Formula; Space group; experimental value; Method; Result
rhombohedral In3VO6; R-3, No. 148; -; hybrid DFT (HSE06); calculated bandgap energy 1.73 eV
orthorhombic CdAsP; I212121, No. 24; -; DFT (r2SCAN); r2SCAN-BTE phonon thermal conductivity at 300 K, maximised over all directions 5.56 W/m-K
monoclinic Ag2In2SeS3; C2, No. 5; -; DFT (r2SCAN); "density 5.07 g/cm3; energy relative to the most stable decomposition products 2 meV atom⁻¹; E_coh 3.31 eV/atom"
double perovskite Sr2NdBiO6(11-3); -; -; DFT (r2SCAN); surface formation energy 1.01 J m⁻²
Heusler Pd2MnGe(331); Fm-3m, No. 225; -; DFT (r2SCAN); surface formation energy 1.19 J m⁻²
monoclinic Ca2GaGeN(012); P21/m, No. 11; -; DFT (r2SCAN); surface formation energy 0.82 J m⁻²
monoclinic Cd2Zn2TeSe3(11-1); C2, No. 5; -; r2SCAN+rVV10; surface formation energy 0.47 J m⁻²
SrReN3; C2/c; -; G0W0 with spin-orbit coupling; calculated bandgap energy 3.29 eV
cubic Er3Au3Sb4; I-43d, No. 220; -; r2SCAN+rVV10; enthalpy of formation -0.91 eV/atom
KTaO3; Pm-3m; formation enthalpy = -1408 kJ/mol (perovskite, powder, calorimetry); DFT (r2SCAN); enthalpy of formation -2.93 eV/atom
SrGaP; Cmcm; -; DFT (r2SCAN); "density 4.22 g/cm3; energy relative to the most stable decomposition products 60 meV atom⁻¹; E_coh 3.57 eV/atom; Fermi-level density of states 0.05 per eV per atom"
alpha-YAl3; -; -; phonons alone in PBEsol, at 300 K; 300 K mean free path of conduction electrons 9.9 nm